When unstrained WO3 (P21/c) is measured, the volume is 13.24 Å³/atom (diffraction). monoclinic tungsten(VI) oxide in P2₁/c, #14 (under biaxial strain of +3% in the (001) plane) was studied in PET-OMat-S (machine-learned potential), where its average volume per atom equals 15.1 Å3/atom.
ScGaO₃ in P6₃/mmc, #194 (under biaxial strain of +2.4% in the (11-20) plane) was studied in DFT-r2SCAN, where its average volume per atom equals 11.3 Å3/atom.
Sn₃SeO₆ in P-1, #2 (under biaxial strain of -0.8% in the (001) plane) was studied in rev-vdW-DF2, where its first-shell Sn bond distance (max.) equals 2.747 Å and its out-of-plane strain normal to (001) equals 0.845 %.
Measurements on unstrained LaAlO3 (perovskite) find a band gap of 5.6 eV (d-state bandgap). Within RPBE+D3, cubic LAO in Pm-3m, #221 (under biaxial strain of -1% in the (111) plane) is found to have a calculated energy band gap of 3.57 eV.